First-principles data

compound & space group & system & theory & average volume per atom [A^3/atom] & observed \\
\hline
Nb2C & Pnma & -0.8% uniaxial strain along [010] & vdW-DF-cx & 13.8 & - \\
YBi$_2$O$_4$Cl & P4/mmm & +2.25% uniaxial strain along [001] & revTPSS & 16.9 & unstrained YBi2O4Cl (P4/mmm): volume 16.46 Å³/atom (diffraction) \\
HgRuP2 & R3m & at 6 GPa & rev-vdW-DF2 & 20.0 & - \\
MgZnGe$_2$O$_6$ & R3 & -2.4% uniaxial strain along [11-20] & rigid-ion Morse (force field) & 9.7 & - \\
Ag$_2$CrSnO$_5$ & P1 & - & PBE+U & 14.9 & - \\
ordered AlP$_{0.5}$As$_{0.5}$ & Pm & -0.8% uniaxial strain along [010] & GFN1-xTB (tight binding) & 21.4 & - \\
Ti$_2$VMoN$_2$ & Imm2 & - & r²SCAN & 11.9 & - \\
tetragonal RuHfSr$_2$O$_6$ & I4/m, tetragonal & - & PBEsol & 12.7 & - \\
Ge$_2$SiN$_4$ & I-42d & - & PET-MAD-S 1.6 (machine-learned potential) & 10.6 & - \\
HfMoN$_2$ & P3m1 & - & PBEsol & 10.7 & - \\
Si5C4Ge & Cm & -0.5% uniaxial strain along [100] & PBEsol & 11.9 & - \\
ditantalum pentoxide (Ta$_2$O$_5$) & Pmm2 & - & PBE & 12.8 & Ta2O5 (Pmmm): volume 12.73 Å³/atom (diffraction) \\
Ti$_2$NbTa$_2$C$_5$ & R3m & -0.5% biaxial strain in the (0001) plane & PET-MAD-S 1.6 (machine-learned potential) & 10.7 & - \\
LiMoSO & R3m & - & PBEsol & 11.8 & - \\
HfV$_2$TiSi$_8$ & Cm & - & PBEsol & 13.8 & - \\
La$_2$AuZn & P4/mmm & +1.6% biaxial strain in the (001) plane & PET-OMat-S (machine-learned potential) & 27.1 & - \\
LuGaO$_3$ & P6$_3$/mmc & - & PET-OMAD-S (machine-learned potential) & 11.9 & - \\
L12 Ag$_3$In & - & - & PET-MAD-S 1.6 (machine-learned potential) & 18.4 & volume 17.79 Å³/atom (diffraction) \\
NiFe & R-3m & - & PBEsol & 10.8 & NiFe (P4/mmm): volume 11.49 Å³/atom (diffraction) \\
GeSi$_2$N$_4$ & P2$_1$/m & +1% uniaxial strain along [001] & GFN1-xTB (tight binding) & 11.9 & - \\
ordered HgS$_{0.25}$Se$_{0.75}$ & P3m1 & +2.4% biaxial strain in the (0001) plane & AM05 & 28.5 & - \\
molybdenum monophosphide (MoP) & P6$_3$/mmc & - & PBEsol & 14.2 & MoP (P-6m2): volume 14.35 Å³/atom (diffraction) \\
Zn2SSe & Cm & -1% biaxial strain in the (100) plane & Stillinger-Weber (force field) & 21.2 & - \\
LuBa2Cu3O6 & P4/mmm & +1% biaxial strain in the (110) plane & r²SCAN & 14.7 & unstrained LuBa2Cu3O6 (P4/mmm): volume 14.55 Å³/atom (diffraction) \\